SrAl2Si2O8 (P-3): theory against experiment

Lattice constant c
- calculated, HSE06: 7.642 Å
- calculated, r2SCAN: 7.607 Å
- experiment: 7.56 Å (powder XRD)